First-principles data

LiCl in F-43m / DFT-HSE06 / computed minimum direct band gap: 7.357 eV; vs measured: LiCl (NaCl structure, Fm-3m): band gap 9.4 eV
InAlAs2(11-20) surface in P3m1, 16.6 Å film / DFT-HSE06 / computed minimum direct band gap: 1.697 eV
In2AsSb(110) surface in Pmc21, 15.4 Å film / DFT-HSE06 / computed minimum direct band gap: 0.918 eV; vs measured: InAs0.50Sb0.50 (alloy, zinc blende, F-43m): band gap 0.11 eV (film, 5 K, magneto-infrared transmission)
Mg2ZnTe3 in Cc, (010) surface, 13.4 Å film / rev-vdW-DF2 / computed minimum direct band gap: 2.056 eV
LuTlPo2 in R-3m, (11-20) surface, 4.4 Å film / DFT-HSE06 / computed minimum direct band gap: 2.319 eV
SrCaMgP2 in Cmc21 / DFT-HSE06 / computed minimum direct band gap: 2.109 eV
BaNiSi(001) surface in Cmce, 3.8 Å film / DFT-HSE06 / computed minimum direct band gap: 1.107 eV
MgAg2GeSe4 in I-4 / DFT-HSE06 / computed minimum direct band gap: 1.470 eV / hole effective mass (harmonic mean over directions): 0.382 m_e
YSiO in R-3m, (11-20) surface, 7.5 Å film / DFT-r2SCAN (remark: doubtful: the gap is so narrow that the bands may be crossed or inverted) / computed minimum direct band gap: 0.135 eV
Cd2HgTe3 in Imm2, (010) surface, 13.8 Å film / MS-PBEl / computed minimum direct band gap: 0.894 eV
Ba2YTaO6 in I4/m, (100) surface, 11.8 Å film / DFT-HSE06 / computed minimum direct band gap: 4.966 eV; vs measured: bulk Ba2YTaO6 (Fm-3m): band gap 4.6 eV (powder, diffuse reflectance)
SiSe in Cmc21, sheet, 3 layers / r2SCAN+D3(BJ) / computed minimum direct band gap: 0.747 eV